Computed values

Formula  Space group  Case  Method  Remark  Result  experimental value
monoclinic Zr2As3PS12  Pm  +2.25% shear strain between [001] and [010]  LDA  doubtful  reciprocal of the direction-averaged inverse hole effective mass 0.825 mₑ  -
trigonal W3MoS4Te4  P3m1  +2% biaxial strain in the (0001) plane  rev-vdW-DF2  -  (0001) out-of-plane strain -1.073 %  -
trigonal HgZnSe2  P3m1  -  MACE-MPA-0 (machine-learned potential)  -  G_H 16.31 GPa; VRH-averaged elastic modulus E 43.79 GPa; C11 65.51 GPa; C12 36.80 GPa; C13 30.78 GPa; C33 92.26 GPa  -
CuVSe2  R-3m  on the lattice of NaVSe2  PBEsol  -  nearest-neighbor distance averaged over all atoms 2.697 Å; Cu-site bond length averaged over the 6 nearest neighbours 2.814 Å  -
orthorhombic HfZr3O8  Amm2  +1.8% shear strain between [001] and [010]  PBEsol  -  m_e* 0.79 mₑ  -
tetragonal MnFe4  I4/mmm  +1% biaxial strain in the (001) plane  PBE  doubtful  a-axis lattice constant 2.471 Å; cell length c 18.80 Å; D_calc 8.055 g cm⁻³; nearest-neighbor distance averaged over all atoms 2.471 Å; shortest bond length from Mn to its first coordination sphere 2.471 Å; d_max from Mn to its first coordination shell 2.492 Å  -
tetragonal Mg4ZnS5  I4/m  -  MACE-MPA-0 (machine-learned potential)  -  volume per atom 17.5 Å³ per atom  -
hexagonal RhAl (rhodium aluminide)  P-6m2  -  PBE  -  volume per atom 14.4 Å³ per atom  -
Ag3Zn3Sn2  Pmm2  -  PBE+SOC  doubtful  N(E) within ~0.2 eV of E_F 0.317 states/eV per atom  -
trigonal Cd4SSeTe2  P3m1  -2% uniaxial strain along [0001]  PBEsol  -  avg. transverse strain ε_T 0.652 %  -
wurtzite AlP  P63mc  -  SCAN  -  volume per atom 20.4 Å³ per atom  -
trigonal Ti2Pt3S2Se8  P-3m1  on the lattice of Zr2Pt3S2Se8  PBE+D3(BJ)  -  nearest-neighbor distance averaged over all atoms 2.520 Å; Ti-site bond length averaged over the 6 nearest neighbours 2.552 Å  -
monoclinic CsSrBr3 (cesium strontium bromide)  Cm  -  PBEsol  -  Br-site bond length averaged over the 2 nearest neighbours 2.962 Å  -
cubic CdO (cadmium monoxide)  Fm-3m  at 3 GPa  PBE  -  volume per atom 13.4 Å³ per atom  CdO (Fm-3m) at ambient pressure: volume = 12.95 Å³/atom (diffraction)
monoclinic Zn6MoWN8  Pm  +1.5% biaxial strain in the (010) plane  MACE-MPA-0 (machine-learned potential)  -  volume per atom 12.8 Å³ per atom  -
tetragonal YOCl  P4/nmm  +1.5% biaxial strain in the (001) plane  rev-vdW-DF2  doubtful  reciprocal of the direction-averaged inverse hole effective mass 0.936 mₑ  -